Computed values

PET-MAD-S 1.6 (machine-learned potential) predicts that LuLiSeTe [P3m1, #156] has a K0 of 38 GPa. GGA-PBEsol gives Ga2AlPO7 [Cm, #8] (remark: doubtful) a mh* (harmonic average over directions) of 2.634 m₀. r²SCAN gives Pt2Ag3 [R-3m] an average DOS within approximately ±0.2 eV of the Fermi level of 0.363 states/eV per atom. rVV10 predicts that ZrAg2Cl6 [R-3, #148] (+1% biaxial strain parallel to (0001)) has a ΔE vs. the undeformed cell of 0.595 meV/atom and an average in-plane normal stress (+ tensile, − compressive) of 0.359 GPa. HISS predicts that VW3C2N2 [R-3m, #166] has a calculated energy gap of 0.00 eV. LDA predicts that Ti2HfC2N [P3m1, #156] has a calculated energy gap of 0.00 eV. GGA-PBEsol gives K3As [P6_3/mmc, #194] a K0 of 14 GPa. HSE gives GaCdInF6 [P312, #149] (+2.4% biaxial strain parallel to (0001)) a calculated energy gap of 3.54 eV. optB86b-vdW predicts that FeB-type TiSi has a volume per atom of 14.8 Å3/atom. r2SCAN+D3(BJ) predicts that Al2GaN3 [Imm2, #44] has a volume per atom of 10.6 Å3/atom. MACE-MPA-0 (machine-learned potential) predicts that ZrY2N3 [C2/m, #12] has a Γ-point frequency of the computational cell's topmost phonon branch of 530.9 cm⁻¹. GGA-PBEsol gives Al2TaTi [P2/m, #10] a lowest optical phonon frequency at Γ (imaginary shown as negative) of 90.33 cm⁻¹. HSE gives CsI2 [C2/m] a calculated lowest direct bandgap of 2.630 eV. GGA-PBEsol predicts that La5NaS8 [I-4] has a lowest optical phonon frequency at Γ (imaginary shown as negative) of 86.64 cm⁻¹, a one-third of the trace of the high-frequency dielectric tensor of 8.047, a long-wavelength index of refraction (isotropic average) of 2.837 and a birefringence (ne − no) of 0.013. HSE gives AlGe2Sb [I-42d, #122] (+0.8% biaxial strain parallel to (001)) a calculated lowest direct bandgap of 0.799 eV, a ΔE vs. the undeformed cell of 1.089 meV/atom and an average in-plane normal stress (+ tensile, − compressive) of 0.815 GPa. AM05 gives ZnAgCdPt [P4mm, #99] (lattice fixed to that of PtAuAgZn) (remark: doubtful) a mean Fermi velocity ⟨vF⟩ of 8.354 10⁵ m/s. PET-OMat-S (machine-learned potential) predicts that ordered Al0.25In0.75S [Pm-3m, #221] (remark: without LO-TO splitting) has a highest-frequency Γ mode without LO–TO splitting of 194 cm⁻¹. DSH gives ordered Mg0.5Zn0.5O [P6_3mc, #186] (at 9 GPa) a calculated energy gap of 5.11 eV. Experiment gives Mg0.5Zn0.5O (alloy, P63mc) a band gap of 4.5 eV (film). GGA-PBEsol predicts that Cs2Rb2BeAs2 [R-3m] has an electron band mass of 0.26 m₀. GGA-PBEsol predicts that K2SrSnTe4 [I-42m] has a calculated energy gap of 0.83 eV. GGA-PBEsol predicts that InSc2Y3N6 [P2/m, #10] has a vL (polycrystal) of 7.616 km s⁻¹, a polycrystalline transverse sound velocity of 4.546 km s⁻¹ and a θD from the mean sound velocity of 636.0 K. LDA gives ZnCu3Sc2Mg2 [P-4m2, #115] a volume per atom of 15.1 Å3/atom. AM05 predicts that Ag4Au [Immm, #71] (remark: without LO-TO splitting) has a highest-frequency Γ mode without LO–TO splitting of 184 cm⁻¹. HSE06+D3 gives hexagonal GaTe [P63/mmc] (+2.4% uniaxial strain along [1-100]) a calculated energy gap of 0.86 eV. Experiment gives GaTe (P63/mmc) a smallest direct gap of 1.45 eV (film, optical transmission). r2SCAN+rVV10 gives NbCoNiSi2 [I-4m2] (remark: doubtful: it includes the strain energy of another functional's geometry) an enthalpy of formation of -0.56 eV atom⁻¹. r²SCAN gives Ti2NbSn [Ama2] a calculated energy gap of 0.00 eV. HSE predicts that CuBiO2 [P6_3/mmc, #194] has a median ħω of optical transitions of 6.549 eV. SevenNet-l3i5+D3(BJ) (machine-learned potential) gives Ruddlesden-Popper ZrBa2O4 [I4/mmm, #139] (-1.5% biaxial strain parallel to (001)) a volume per atom of 16.9 Å3/atom. Experimentally, unstrained ZrBa2O4 (I4/mmm) has a volume of 17.16 Å³/atom (diffraction). GGA-PBEsol gives Ga3AlS2Se4 [Cm, #8] an enthalpy of formation of -0.64 eV atom⁻¹. GGA-PBEsol gives FeK2GeTe4 [I-42m, #121] (-0.5% axial strain in the [001] direction) (remark: without LO-TO splitting) a highest-frequency Γ mode without LO–TO splitting of 244 cm⁻¹. r2SCAN+D4 predicts that stibnite Sb2S3 [Pnma, #62] (+1.5% biaxial strain parallel to (001)) has a calculated energy gap of 1.47 eV. As measured, unstrained Sb2S3 (Pnma) has a band gap of 1.62 eV. r2SCAN+rVV10 predicts that VSnTe4 [P-6m2, #187] has a lowest optical phonon frequency at Γ (imaginary shown as negative) of 11.15 cm⁻¹.